DFT results

We ran PBE on LiScAs₂O₇ (C2) and found that its cell parameter a is 6.890 Å, its cell parameter along the b axis is 8.676 Å, its c lattice constant is 4.925 Å, its density ρ is 3.650 g/cc, its avg. NN distance r_NN is 1.775 Å and its β (conventional cell) is 104.2 °. As measured, it has a = 6.79, b = 8.532, c = 4.845 Å (single crystal, 293 K, single-crystal X-ray diffraction, on the paper's own axes).

When romarchite (tin monoxide) (+1.6% biaxial strain parallel to (001)) is calculated with PBE+D3(BJ), the cell parameter a is 3.899 Å, the c lattice constant is 4.694 Å, the density ρ is 6.269 g/cc, the avg. NN distance r_NN is 2.259 Å, the shortest center-to-vertex distance in the Sn coordination polyhedron is 2.259 Å and the longest Sn bond length in the first coordination shell is 2.259 Å. When unstrained SnO (litharge type (B10), P4/nmm) is measured, a = 3.802, c = 4.836 Å (299 K). When unstrained SnO (tetragonal, P4/nmm) is measured, the density is 6.446 g/cm³ (273 K).

We ran PBE+D3(BJ) on beta-GaSe (P63/mmc) (at 0.5 GPa) and found that its cell parameter a is 3.758 Å, its c lattice constant is 15.78 Å, its density ρ is 5.119 g/cc, its avg. NN distance r_NN is 2.454 Å, its shortest center-to-vertex distance in the Ga coordination polyhedron is 2.437 Å and its longest Ga bond length in the first coordination shell is 2.471 Å. In experiments on GaSe (hexagonal, P63/mmc) at ambient pressure, the density is 5.03 g/cm³. In experiments on GaSe (β, P63/mmc) at ambient pressure, a = 3.75 Å.

We ran PBE+D3(BJ) on VSSe (P6̄m2) (ferromagnetic configuration) and found that its cell parameter a is 3.216 Å, its c lattice constant is 11.90 Å, its density ρ is 5.049 g/cc and its avg. NN distance r_NN is 2.413 Å.

We ran r2SCAN on Ag₂CuSn (Pmm2) and found that its cell parameter a is 4.622 Å, its cell parameter along the b axis is 6.010 Å, its c lattice constant is 4.995 Å, its density ρ is 9.525 g/cc, its avg. NN distance r_NN is 2.839 Å and its shortest center-to-vertex distance in the Cu coordination polyhedron is 2.836 Å.

We ran LDA on MnFe₃Ge₈ (C222) ([010] axis strained uniaxially by +2%) and found that its cell parameter a is 4.830 Å, its cell parameter along the b axis is 8.300 Å, its c lattice constant is 8.113 Å, its density ρ is 8.205 g/cc, its avg. NN distance r_NN is 2.470 Å and its shortest center-to-vertex distance in the Ge coordination polyhedron is 2.480 Å.

We ran PBEsol on PbZrO3 (Pnma) and found that its cell parameter a is 5.828 Å, its cell parameter along the b axis is 8.219 Å, its c lattice constant is 5.809 Å, its density ρ is 8.270 g/cc and its avg. NN distance r_NN is 2.184 Å. Experiment gives PbZrO3 (Pbam) a density of 8.3 g/cm³.

We ran PBEsol on ordered Ge₀.₆₂₅Si₀.₃₇₅ (P3m1) ([11̄00] axis strained uniaxially by +2.4%) and found that its cell parameter a is 3.999 Å, its c lattice constant is 12.86 Å, its density ρ is 4.233 g/cc, its avg. NN distance r_NN is 2.405 Å, its shortest center-to-vertex distance in the Ge coordination polyhedron is 2.390 Å and its longest Ge bond length in the first coordination shell is 2.471 Å.

When NaTlZn₂F₆ (Pmm2) (external pressure of 5 GPa) is calculated with PBEsol, the cell parameter a is 3.983 Å, the cell parameter along the b axis is 7.958 Å, the c lattice constant is 3.992 Å, the density ρ is 6.194 g/cc, the avg. NN distance r_NN is 2.117 Å and the shortest center-to-vertex distance in the Tl coordination polyhedron is 2.811 Å.

When body-centered cubic tantalum is calculated with LDA, the cell parameter a is 3.261 Å, the density ρ is 17.33 g/cc and the avg. NN distance r_NN is 2.824 Å. When it is measured, a = 3.31 Å (bcc) and the density is 16600 kg/m³, or 16.6 g/cm³ (at STP).

We ran r2SCAN on ZrTiTa₂Si₂ (Amm2) (external pressure of 9 GPa) and found that its cell parameter a is 4.390 Å, its cell parameter along the b axis is 3.613 Å, its c lattice constant is 12.12 Å, its density ρ is 9.624 g/cc, its avg. NN distance r_NN is 2.573 Å and its shortest center-to-vertex distance in the Si coordination polyhedron is 2.519 Å.

When a sheet of BiSbTe2Se is calculated with r2SCAN, the cell parameter a is 4.266 Å, the avg. NN distance r_NN is 2.984 Å and the distance between the outermost atomic planes is 7.319 Å.

When NbTi₃O₈ (C222) is calculated with PBE, the cell parameter a is 5.465 Å, the cell parameter along the b axis is 9.716 Å, the c lattice constant is 5.466 Å, the density ρ is 4.172 g/cc and the avg. NN distance r_NN is 1.968 Å.

When ordered Mg₀.₅Zn₀.₅O (R3̄m) (-1% biaxial strain parallel to (0001)) is calculated with LDA, the cell parameter a is 2.944 Å, the c lattice constant is 14.54 Å, the density ρ is 5.555 g/cc, the avg. NN distance r_NN is 2.077 Å, the shortest center-to-vertex distance in the Zn coordination polyhedron is 2.108 Å and the longest Zn bond length in the first coordination shell is 2.108 Å.

We ran r2SCAN on ZrFe₆Ge₆ (P6/mmm) (-1.2% biaxial strain parallel to (112̄0)) and found that its cell parameter a is 5.026 Å, its c lattice constant is 8.063 Å, its density ρ is 8.043 g/cc, its avg. NN distance r_NN is 2.512 Å, its shortest center-to-vertex distance in the Ge coordination polyhedron is 2.479 Å and its longest Ge bond length in the first coordination shell is 2.767 Å. Experimentally, unstrained ZrFe6Ge6 (P6/mmm) has a = 5.053, c = 8.028 Å (300 K, powder neutron diffraction).

When ordered Cd₀.₅Hg₀.₅S (P3m1) ([0001] axis strained uniaxially by -2%) is calculated with PBEsol, the cell parameter a is 4.177 Å, the c lattice constant is 6.615 Å, the density ρ is 6.265 g/cc, the avg. NN distance r_NN is 2.529 Å, the shortest center-to-vertex distance in the Hg coordination polyhedron is 2.538 Å and the longest Hg bond length in the first coordination shell is 2.549 Å.

When PbCdS₂ (Cm) ([001] axis strained uniaxially by -0.75%) is calculated with PBE, the cell parameter a is 21.14 Å, the cell parameter along the b axis is 4.080 Å, the c lattice constant is 6.995 Å, the density ρ is 6.712 g/cc, the avg. NN distance r_NN is 2.802 Å and the shortest center-to-vertex distance in the Pb coordination polyhedron is 2.910 Å.

When Mg3Zn5S7Se (P3m1) (+1% biaxial strain in the (11-20) plane) is calculated with PBEsol, the cell parameter a is 3.906 Å, the c lattice constant is 25.74 Å, the density ρ is 3.466 g/cc, the avg. NN distance r_NN is 2.364 Å, the shortest center-to-vertex distance in the Mg coordination polyhedron is 2.411 Å and the longest Mg bond length in the first coordination shell is 2.468 Å.

We ran PBEsol on LaAgSb₂ (P4/nmm) and found that its cell parameter a is 4.377 Å, its c lattice constant is 10.65 Å, its density ρ is 7.977 g/cc and its avg. NN distance r_NN is 3.004 Å. In the lab, it shows a = 4.391, c = 10.848 Å (tetragonal ZrCuSi2-type, powder XRD).

When niobium arsenide (I4₁md) is calculated with PBEsol, the cell parameter a is 3.441 Å, the c lattice constant is 11.57 Å, the density ρ is 8.135 g/cc, the avg. NN distance r_NN is 2.602 Å, the shortest center-to-vertex distance in the Nb coordination polyhedron is 2.602 Å and the longest Nb bond length in the first coordination shell is 2.609 Å. As measured, NbAs (I41md) has a = 3.454, c = 11.684 Å (tetragonal, powder, 300 K, synchrotron XRD) and a density of 7.93 g/cm³ (tetragonal).

We ran r2SCAN on ThNi₂Ge₂ (I4/mmm) and found that its cell parameter a is 4.163 Å, its c lattice constant is 9.669 Å, its density ρ is 9.804 g/cc, its avg. NN distance r_NN is 2.532 Å, its shortest center-to-vertex distance in the Th coordination polyhedron is 3.190 Å and its longest Th bond length in the first coordination shell is 3.546 Å. In the lab, ThNi2Ge2 (I4/mmm) shows a = 4.161, c = 9.677 Å (ThCr2Si2 type).

When Li₄NbO₄ (I4/m) is calculated with PBEsol, the cell parameter a is 7.630 Å, the c lattice constant is 3.258 Å, the density ρ is 3.234 g/cc, the avg. NN distance r_NN is 1.923 Å, the shortest center-to-vertex distance in the O coordination polyhedron is 1.921 Å and the longest O bond length in the first coordination shell is 2.043 Å.

When WMoTe4 (C2/m) (+1.5% uniaxial strain along [010]) is calculated with rev-vdW-DF2, the cell parameter a is 28.72 Å, the cell parameter along the b axis is 3.589 Å, the c lattice constant is 6.106 Å, the density ρ is 8.534 g/cc, the avg. NN distance r_NN is 2.730 Å and the shortest center-to-vertex distance in the W coordination polyhedron is 2.730 Å.

When PdNi3Ge2Si2 (Pm) (at 5 GPa) is calculated with PBEsol, the cell parameter a is 5.341 Å, the cell parameter along the b axis is 3.354 Å, the c lattice constant is 5.719 Å, the density ρ is 7.843 g/cc, the avg. NN distance r_NN is 2.319 Å and the shortest center-to-vertex distance in the Pd coordination polyhedron is 2.416 Å.